Calculated properties

PET-OMAD-S (machine-learned potential) gives In₂Zn₃ (space group R3̄m) an atomic volume of 20.0 Å3/atom.
PET-MAD-S 1.6+D3(BJ) (machine-learned potential) gives Zn₃MgO₄ (space group Pm3̄m) an atomic volume of 9.5 Å3/atom.
MACE-MPA-0 (machine-learned potential) predicts that Cu₂LaSi₂ (space group I4/mmm) has an atomic volume of 17.3 Å3/atom.
DFT (PBEsol) gives Al₂GaP₂As (space group P3m1) an atomic volume of 21.2 Å3/atom.
DFT (PBEsol) predicts that Ti₃ZrN₂ (space group Amm2) has an atomic volume of 13.0 Å3/atom.
GFN1-xTB (tight binding) gives B₂NP (space group P3m1) (at 3 GPa) an atomic volume of 8.8 Å3/atom.
PET-OMat-S (machine-learned potential) gives MoCoNiCu (space group I-4m2) an atomic volume of 12.0 Å3/atom.
DFT (r2SCAN) predicts that VInNAs (space group R3m) (remark: doubtful) has an atomic volume of 17.2 Å3/atom.
DFT (PBEsol) gives Sc₃ZrN₄ (space group Pm3̄m) an atomic volume of 11.3 Å3/atom.
As measured, Cs2NaBiCl6 (Fm-3m) has a volume of 31.87 Å³/atom (298 K, diffraction). DFT (PBEsol) gives Cs2NaBiCl6 (space group Fm-3m) an atomic volume of 31.5 Å3/atom.
When SrH2 (Pnma) is measured, the volume is 14.93 Å³/atom (293 K, diffraction). DFT (PBEsol) predicts that SrH2 (space group Fm-3m) has an atomic volume of 16.2 Å3/atom.
As measured, TaB2 (P6/mmm) has a volume of 8.90 Å³/atom (diffraction). DFT (PBEsol) predicts that AlB2-type tantalum diboride (space group P6/mmm) has an atomic volume of 9.0 Å3/atom.
Experiment gives unstrained NaCl (Fm-3m) a volume of 22.42 Å³/atom (295 K, diffraction). DFT (PBEsol) gives table salt (+0.75% biaxial strain in the (001) plane) an atomic volume of 22.1 Å3/atom.
Experiment gives BP (F-43m) a volume of 11.68 Å³/atom (diffraction). DFT (PBEsol) predicts that wurtzite boron monophosphide has an atomic volume of 11.5 Å3/atom.
In experiments on SrC2 (I4/mmm), the volume is 19.09 Å³/atom (diffraction). PET-MAD-S 1.6 (machine-learned potential) predicts that CaC2-type strontium dicarbide has an atomic volume of 19.1 Å3/atom.
DFT (PBEsol) gives InAl2AsSb2 (space group I-4m2) an atomic volume of 28.6 Å3/atom.